r²SCAN run on AgCuTlInTe4 (space group I-4) finished: mean atomic volume = 32.7 Å³/atom
PET-MAD-S 1.6 (machine-learned potential) run on cubic ordered FrCl₀.₂₅Br₀.₇₅ (space group Pm3̄m) finished: mean atomic volume = 49.3 Å³/atom
GFN1-xTB (tight binding) run on Al5P4As (space group Imm2) finished: mean atomic volume = 21.5 Å³/atom
GGA-PBEsol run on tetragonal Rh₃Zr₂Mg (space group P4/mmm) finished: mean atomic volume = 16.6 Å³/atom
HISS run on HfAg5 (space group P4/mmm) finished: mean atomic volume = 18.4 Å³/atom
rVV10 run on trigonal SnZr₂S₅Se (space group P3m1), at 3 GPa finished: mean atomic volume = 22.1 Å³/atom
SevenNet-l3i5 (machine-learned potential) run on cubic cesium lithium sulfate (CsLiSO₄) (space group F4̄3m) finished: mean atomic volume = 17.7 Å³/atom [observed: CsLiSO4 (Pnma): volume 16.19 Å³/atom (diffraction)]
DFT-LDA run on monoclinic Al₂In₂N₃Sb (space group Cm) finished: mean atomic volume = 16.6 Å³/atom
r²SCAN run on monoclinic Ge₄Sn₃C (space group Pm) finished: mean atomic volume = 23.9 Å³/atom
mBEEF run on tetragonal RbCl₂ (space group I4/mmm) finished: mean atomic volume = 36.9 Å³/atom
MACE-MPA-0 (machine-learned potential) run on tetragonal TaPO₅ (space group P4/nmm) finished: mean atomic volume = 12.2 Å³/atom [observed: TaPO5 (P21/c): volume 14.08 Å³/atom (diffraction)]
HISS run on tetragonal Ga₃Sc₂La (space group P4/mmm), +0.8% biaxial strain in the (001) plane finished: mean atomic volume = 21.4 Å³/atom